DFT results

crystal  symmetry  case  theory  remark  result  lab value
TaPtSe3Te  #8  -  rVV10  -  formation enthalpy -0.4 eV/atom  -
Ni2AgIn2  #164  -  r²SCAN  -  a 4.326 Å; lattice parameter c 10.50 Å; ρ_calc 8.878 g/cm^3; mean distance to the closest neighbouring atom 2.576 Å; separation of the closest pair of atoms 2.532 Å  -
Bi7SbP6Se2  Cm  -  PET-OMat-S (machine-learned potential)  -  B0 39 GPa  -
ZrTi3N2  Amm2  neutral N vacancy (next to 5 Ti and 1 Zr), 24-atom cell  AM05  -  near-Fermi-level density of states (DOS, window half-width ≈ 0.4 eV) 0.661 states/eV per atom  -
Mo3S3I  #148  bromine at the iodine position, 1 in 4  LDA  doubtful: it includes the strain energy of another functional's geometry  energy of substitution -0.5 eV  -
RuCo2Ni2RhAl6  #25  -  vdW-DF2  -  near-Fermi-level density of states (DOS, window half-width ≈ 0.4 eV) 0.397 states/eV per atom; spin polarization around the Fermi energy 0.99 %; maximum atom-resolved spin moment 0.508 μB  -
ZnGeN2  #122  -  GGA-PBEsol  -  elastic stiffness coefficient c13 146.2 GPa; elastic stiffness coefficient c33 257.1 GPa; elastic stiffness coefficient c44 142.2 GPa; Hill-averaged Poisson ratio 0.271; vL (polycrystal) 7.165 km s⁻¹; speed of sound (shear waves, polycrystal) 4.014 km s⁻¹  -
Sc5Si3  #140  (1 0 1) slab, 9.5 Å film  GGA-PBEsol  -  surface energy γ 1.4 J m⁻²  -
Al2VO5  #63  -  HSE  doubtful: it includes the strain energy of another functional's geometry  formation enthalpy -2.9 eV/atom  -
Ni3CuO  #221  -  LDA+U  -  near-Fermi-level density of states (DOS, window half-width ≈ 0.4 eV) 0.550 states/eV per atom  -
GdFeSi  #129  -  GGA-PBEsol  -  calculated bandgap 0.0 eV  -
stannite Cu2CdSnS4  I-42m  Co substituting for Cu, 1 in 8  HSE  doubtful: it includes the strain energy of another functional's geometry  energy of substitution 0.4 eV  -
Li2MgZnN2  R3m  (11-20) surface, 8.7 Å film  GGA-PBEsol  -  ionization potential (IP) 3.7 eV  -
UAsS  #129  (0 0 1) slab, 7.9 Å film  r²SCAN  -  net spin moment 0.9 μB/atom  -
VRu2Ga  #225  manganese at the ruthenium position, 1 in 16  PET-OMat-S (machine-learned potential)  -  energy of substitution 0.4 eV  -
ScCo3B2  #191  magnesium at the scandium position, 1 in 6  GGA-PBEsol  -  energy of substitution 1.8 eV  -
BaCa2RuFe2O9  #156  -  HSE  doubtful: it includes the strain energy of another functional's geometry  formation enthalpy -2.0 eV/atom  -
LaCu2F6  #12  (1 1 0) slab, 11.1 Å film  WC  -  net spin moment 0.1 μB/atom  -
Co3PdNi2  P-6m2  neutral Co vacancy (next to 6 Co, 3 Ni and 3 Pd), 54-atom cell  r2SCAN+rVV10  -  near-Fermi-level density of states (DOS, window half-width ≈ 0.4 eV) 0.979 states/eV per atom; spin polarization around the Fermi energy -69.74 %; maximum atom-resolved spin moment 2.089 μB  -
Ba2CaAu  #123  neutral calcium monovacancy, 32-atom cell  HISS  -  near-Fermi-level density of states (DOS, window half-width ≈ 0.4 eV) 0.868 states/eV per atom  -
CeAgGe  #186  -  r²SCAN  -  mean atomic volume 23 A^3/atom  volume 22.98 Å³/atom (diffraction)
MgBi2  C2/m  (100) surface, 10.2 Å film  HSE  doubtful: it includes the strain energy of another functional's geometry  surface energy γ 0.3 J m⁻²  -
Sc6Te2Se  #12  -  GGA-PBEsol  -  B0 76 GPa  -
FeIrB  #43  (1 0 0) slab, 8.4 Å film  r2SCAN+rVV10  -  near-Fermi-level density of states (DOS, window half-width ≈ 0.2 eV) 0.522 states/eV per atom; spin polarization around the Fermi energy -31.04 %; maximum atom-resolved spin moment 3.133 μB  -
TiPd  #123  (1 1 0) slab, 9.9 Å film  r²SCAN  -  calculated bandgap 0.0 eV  -
YCu4  #139  (0 0 1) slab, 8.9 Å film  LDA  -  near-Fermi-level density of states (DOS, window half-width ≈ 0.2 eV) 0.557 states/eV per atom  -
Ir4Al  -  (100) film, about 9 Å thick ({310} on the underlying cubic axes), with Co for the outermost Ir  PBEsol+SOC  -  workfunction 4.7 eV  -
RhAs  #62  (1 0 0) slab, 5.6 Å film  HSE  -  calculated bandgap 0.0 eV  bulk RhAs (B31, Pnma): band gap 0 eV (a metal, no gap)
TiClI2  #63  -  vdW-DF2  doubtful: the moment doesn't fit the electron count, so bands are partly filled on this k-mesh  calculated largest energy gap near the Fermi level 0.427 eV; calculated electronic gap between occupied and empty levels 0.000 eV  -
Sr3PdGa3  #2  neutral strontium monovacancy (next to 5 Ga and 3 Pd), 28-atom cell  GGA-PBEsol  -  near-Fermi-level density of states (DOS, window half-width ≈ 0.4 eV) 0.701 states/eV per atom  -
Cs2CdS2  #72  neutral sulfur interstitial, 50-atom cell, from the pure elements  HSE  doubtful: it includes the strain energy of another functional's geometry  defect formation enthalpy ΔHf 0.2 eV  -
Ni2AuAgSn4  #12  (0 1 0) slab, 6.1 Å film  r²SCAN  -  near-Fermi-level density of states (DOS, window half-width ≈ 0.2 eV) 0.522 states/eV per atom  -